Computed values

When CoPt2Si6 [I4/mmm] is calculated with PET-OMat-S (machine-learned potential), the C44 is 14.62 GPa.
We ran PET-OMat-S+D3(BJ) (machine-learned potential) on ordered InTe$_{0.25}$Se$_{0.5}$S$_{0.25}$ [P3m1, no. 156] and found that its formation energy per atom is -0.4 eV/atom.
When Ni4MnCu3 [I4/mmm] (+1% biaxial strain in the (001) plane) is calculated with PBE, the unit-cell parameter a is 5.179 Å, the c lattice constant is 6.913 Å, the crystallographic density D$_{x}$ is 8.604 g cm⁻³, the avg. NN distance r$_{NN}$ is 2.518 Å, the minimum first-shell coordination distance d$_{min}$ of Mn is 2.518 Å and the maximum first-shell bond length around manganese is 2.589 Å.
When HfZr$_{2}$NbN$_{4}$ [R3m, no. 160] (+1.5% [0001] uniaxial strain) is calculated with r2SCAN, the atomic volume is 12 Å3/atom.
We ran PBEsol on ordered PtCoGe$_{0.5}$Si$_{1.5}$ [Pm, no. 6] ((001) biaxial strain, ε$_{∥}$ = +2.4%, ε$_{⊥}$ = 0) (remark: doubtful) and found that its strain-induced change in total energy is 20.81 meV per atom.
When HfWO$_{4}$ [Pc, no. 7] ((010)-plane biaxial strain: -1.6%) is calculated with PET-MAD-S 1.6 (machine-learned potential), the atomic volume is 11 Å3/atom.
We ran LDA on Ta2O5 [Cmmm] (+1.6% biaxial strain in the (001) plane) and found that its atomic volume is 14 Å3/atom. When unstrained Ta2O5 (Pmmm) is measured, the volume is 12.73 Å³/atom (diffraction).
We ran r2SCAN on Mg$_{3}$PCl$_{3}$ [Pm$\bar{3}$m, no. 221] and found that its effective mass of electrons is 0.36 mₑ.
When Ag$_{2}$NiSn [Pmmn, no. 59] (external pressure of 20 GPa) is calculated with PBE, the mean density of states in a window of roughly ±0.2 eV centred on E$_{F}$ is 0.394 states/eV per atom.
We ran r2SCAN on ordered Cd$_{0.5}$Hg$_{0.5}$Se$_{0.25}$Te$_{0.75}$ [R3m, no. 160] ((0001)-plane biaxial strain: +0.75%) and found that its unit-cell parameter a is 4.616 Å, its c lattice constant is 44.39 Å, its crystallographic density D$_{x}$ is 6.615 g cm⁻³, its avg. NN distance r$_{NN}$ is 2.780 Å, its minimum first-shell coordination distance d$_{min}$ of Te is 2.832 Å and its maximum first-shell bond length around tellurium is 2.848 Å.
When TaNbO$_{5}$ [Pmc2$_{1}$, no. 26] (-1.5% [100] uniaxial strain) is calculated with PBEsol, the unit-cell parameter a is 3.728 Å, the b-axis length is 7.339 Å, the c lattice constant is 6.222 Å, the crystallographic density D$_{x}$ is 6.903 g cm⁻³, the avg. NN distance r$_{NN}$ is 1.931 Å and the minimum first-shell coordination distance d$_{min}$ of O is 1.896 Å.
When cubic PbZrO$_{3}$ is calculated with HSE06, the computed band gap E$_{g}$ is 3.5 eV.
When ordered Al$_{0.125}$In$_{0.125}$Ga$_{0.75}$Sb [F$\bar{4}$3m, no. 216] is calculated with r2SCAN, the computed band gap E$_{g}$ is 0.4 eV.
When ordered Sn$_{0.25}$Si$_{0.75}$C [Amm2, no. 38] (-0.8% [100] uniaxial strain) is calculated with SevenNet-l3i5 (machine-learned potential), the strain-induced change in total energy is 0.721 meV per atom and the stress along the uniaxial loading direction (positive for tension) is -2.454 GPa.
When TlBiS$_{2}$ [R$\bar{3}$m, no. 166] is calculated with PBEsol, the atomic volume is 26 Å3/atom. Experiment gives it a volume of 26.59 Å³/atom (295 K, diffraction).
When h-BN [P63/mmc] (-0.8% uniaxial strain along [11-20]) is calculated with rev-vdW-DF2, the atomic volume is 9 Å3/atom. In the lab, unstrained BN (P63/mmc) shows a volume of 9.04 Å³/atom (diffraction).
We ran r2SCAN on 2H-Ag (relaxed from hcp) and found that its atomic volume is 17 Å3/atom. In the lab, Ag (P63/mmc) shows a volume of 17.81 Å³/atom (diffraction).
When ordered In$_{0.125}$Ga$_{0.625}$Al$_{0.25}$P [Cm, no. 8] is calculated with PBE, the hole effective mass m$_{h}$* harmonically averaged over directions is 0.295 mₑ.
When NaLaRuTaO$_{6}$ [F$\bar{4}$3m, no. 216] is calculated with RPBE, the magnetization M is 0.1 μB per atom.
We ran SevenNet-l3i5 (machine-learned potential) on AlSb and found that its estimated Vickers hardness (empirical correlation) is 2.459 GPa, its polycrystalline P-wave velocity is 4.081 km s⁻¹, its transverse acoustic velocity v$_{T}$ in polycrystalline form is 2.000 km s⁻¹ and its θ$_{D}$^el is 214.4 K. As measured, it has a Knoop hardness of 4 GPa, a longitudinal speed of sound of 4.91 km/s, a transverse speed of sound of 2.84 km/s and a Debye temperature of 292 K (referred to 0 K).
We ran r2SCAN0 on AgNO$_{3}$ [R3m, no. 160] and found that its computed direct band gap is 5.019 eV.
We ran PBEsol on ZrVCN [P4/mmm, no. 123] (remark: doubtful) and found that its C13 is 114.6 GPa, its C33 is 675.2 GPa, its C44 is 163.6 GPa, its Hill-averaged Poisson ratio is 0.231, its polycrystalline P-wave velocity is 8.732 km s⁻¹ and its transverse acoustic velocity v$_{T}$ in polycrystalline form is 5.165 km s⁻¹.
When Pd2GeSi [Pmn21] (+0.75% uniaxial strain along [001]) is calculated with PBEsol, the mean density of states in a window of roughly ±0.2 eV centred on E$_{F}$ is 0.259 states/eV per atom, the strain-induced change in total energy is 0.204 meV per atom and the stress along the uniaxial loading direction (positive for tension) is 0.794 GPa.
We ran Stillinger-Weber (force field) on Cd4S3Se [P-43m] (+1% uniaxial strain along [110]) and found that its strain-induced change in total energy is 0.768 meV per atom and its stress along the uniaxial loading direction (positive for tension) is 0.962 GPa.
When trigonal Se [P3$_{2}$21, no. 154] is calculated with PBE, the computed direct band gap is 1.185 eV. Measurements on Se (P3221) find a smallest direct gap of 1.95 eV (at an unstated temperature).
When BiO$_{2}$ [P4$_{2}$/mnm, no. 136] (initial structure: Imma) is calculated with WC (remark: doubtful: it includes the strain energy of another functional's geometry), the formation energy per atom is -1.0 eV/atom.
When Ga2O3 [R-3] is calculated with SevenNet-0 (machine-learned potential), the bulk modulus is 158 GPa. In experiments on Ga2O3 (C2/m), the bulk modulus is 182.6 GPa (single crystal, resonant ultrasound spectroscopy).
When Cd$_{4}$Mg$_{2}$SeS$_{5}$ [P3m1, no. 156] is calculated with HSE06@PBE, the computed direct band gap is 1.874 eV.
When CdZnF4 [I41/a] is calculated with PET-OMat-S (machine-learned potential), the bulk modulus is 74 GPa.
When ordered Ta$_{1.6}$Nb$_{0.4}$C [C2/m, no. 12] is calculated with SevenNet-0 (machine-learned potential), the atomic volume is 14 Å3/atom.
We ran PBEsol on Sr$_{2}$TiNbO$_{6}$ [P4/mmm, no. 123] (+3% [100] uniaxial strain) and found that its mean density of states in a window of roughly ±0.2 eV centred on E$_{F}$ is 0.201 states/eV per atom, its strain-induced change in total energy is 10.14 meV per atom and its stress along the uniaxial loading direction (positive for tension) is 8.565 GPa.
When L10 AgAu (+2% [100] uniaxial strain) is calculated with PBE, the mean density of states in a window of roughly ±0.2 eV centred on E$_{F}$ is 0.285 states/eV per atom, the mean Fermi speed is 12.44 10⁵ m/s, the strain-induced change in total energy is 0.765 meV per atom and the stress along the uniaxial loading direction (positive for tension) is 0.575 GPa.